First-principles data

At the SG4 level, tetragonal ordered Cs0.5Rb0.5LiS (P4mm) shows an elastic Debye temperature of 239.1 K. According to HSE03, hexagonal ZrNi2Hg3 (P6/mmm) has a density of states within about 0.2 eV of the Fermi level of 0.569 states/eV per atom. Measurements on Na2Se (Fm-3m) find a volume of 26.31 Å³/atom (diffraction). According to r²SCAN, orthorhombic sodium selenide (Fdd2) has a volume of 25.1 Å³ per atom. At the r2SCAN+rVV10+SOC level, tetragonal AgPbSeF (P4/nmm) shows a volume of 19.8 Å³ per atom. At the rVV10 level, trigonal TaNbN (P-3m1) shows a density of states within about 0.2 eV of the Fermi level of 0.456 states/eV per atom. At the PET-OMat-S (machine-learned potential) level, InBiO2 (P63/mmc) (-3.6% biaxial strain in the (11-20) plane, other dimensions held) shows an energy relative to the unstrained cell of 41.72 meV/atom and a mean in-plane stress, positive in tension of -11.84 GPa. According to PBEsol+DMFT, orthorhombic TaCoIrAl (Pmmm) has a largest lasting moment of a d shell in the paramagnet of 0.440 μB, a largest instantaneous moment of a d shell of 1.473 μB and a mass enhancement of the quasiparticles of 1.434. According to GGA-PBEsol, orthorhombic ordered AlP0.6As0.4 (Imm2) (at 4 gigapascals) has a volume of 20.5 Å³ per atom. At the AM05 level, monoclinic Sr4GeSI2 (P2/m) (remark: doubtful: the gap is so narrow that the bands may be crossed or inverted) shows a calculated smallest direct gap of 0.107 eV. At the HSE level, monoclinic Sr2PbSnO6 (P21/c) shows a lattice constant a of 5.779 Å, a lattice constant b of 5.851 Å, a lattice constant c of 10.03 Å, a density of 7.152 g/cm³, a mean distance to the nearest neighbour of 2.161 Å and a β of the conventional cell of 125.1 °. At the r²SCAN level, trigonal ordered Mg0.375Hg0.625S0.75Se0.25 (P3m1) (remark: without LO-TO splitting) shows a highest zone-center phonon of 382 cm⁻¹. At the r2SCAN+SOC level, WPt3Cu2 (P4/mmm) shows a volume of 14.1 Å³ per atom. According to GGA-PBEsol, rhombohedral InAl3N3As (R3m) (+1.5% (0001) biaxial strain) has a volume of 14.4 Å³ per atom. At the GGA-PBEsol level, monoclinic Sr5MgO6 (C2/m) shows a bulk modulus of 97 GPa. According to r2SCAN+rVV10, Nb4Mo (I4/m) has a calculated band gap of 0.00 eV. At the HSE level, hexagonal BaPt3Ga2 (P6/mmm) (remark: doubtful) shows a density of states within about 0.2 eV of the Fermi level of 0.300 states/eV per atom. At the r2SCAN+rVV10 level, tetragonal Ta5Pd2 (I4/mmm) shows a formation energy of -0.23 eV per atom. At the OFR2 level, rhombohedral ordered SrS0.5Se0.5 (R3m) shows a volume of 28.5 Å³ per atom. At the LAK level, rhombohedral KRb2YI6 (R-3) shows a volume of 48.9 Å³ per atom. At the GGA-PBEsol level, orthorhombic CaLaZn4 (Imm2) shows a calculated band gap of 0.00 eV. According to HSE, orthorhombic LaGeN2F (Cmcm) has a lattice constant a of 3.710 Å, a lattice constant b of 11.00 Å, a lattice constant c of 7.745 Å, a density of 5.434 g/cm³, a mean distance to the nearest neighbour of 2.036 Å and a shortest distance from F to its first shell of neighbours of 2.574 Å. According to GGA-PBEsol, orthorhombic NbRu (Cmmm) has a density of states within about 0.4 eV of the Fermi level of 0.959 states/eV per atom and a highest zone-centre vibration of the computed cell of 240.1 cm⁻¹. At the PET-OMAD-S (machine-learned potential) level, tetragonal Al2SnSe (I-42d) shows a formation energy of -0.20 eV per atom. According to HSE, triclinic ordered Mo0.75W0.25O3 (P1) (+3% (001) biaxial strain) has a calculated smallest direct gap of 2.828 eV, an energy relative to the unstrained cell of -0.591 meV/atom and a mean in-plane stress, positive in tension of -1.722 GPa. At the vdW-DF3-opt1 level, orthorhombic Ti3Ru4Al (Pmmm) shows a density of states within about 0.2 eV of the Fermi level of 0.362 states/eV per atom. At the EV93 level, trigonal BaCa2Bi2 (P-3m1) shows a calculated band gap of 1.35 eV. According to HSE, monoclinic ordered Hg0.5Zn0.5Te (Cm) has a formation energy of -0.44 eV per atom. At the GGA-PBEsol level, tetragonal Ba2RuRhGe2 (P-4m2) (+1% [100] uniaxial strain) shows a volume of 25.5 Å³ per atom. At the PBEsol+DMFT level, tetragonal HfTaTi2N4 (I4/mmm) shows a calculated band gap of 0.00 eV. According to PET-OMat-S (machine-learned potential), hexagonal CSi3 (P-6m2) (+2.25% (0001) biaxial strain) has an energy relative to the unstrained cell of 5.457 meV/atom and a mean in-plane stress, positive in tension of 3.151 GPa. Experimentally, V2O5 (Pmmn) at ambient pressure has a volume of 12.80 Å³/atom (292 K, diffraction). At the LDA level, triclinic vanadium(V) oxide (P-1) (at 12 gigapascals) shows a volume of 10.7 Å³ per atom. According to HSE, tetragonal Sc2TiGeN (P4/mmm) (lattice fixed to that of Sc2TiSnN) has a magnetic moment of 0.40 μB per atom.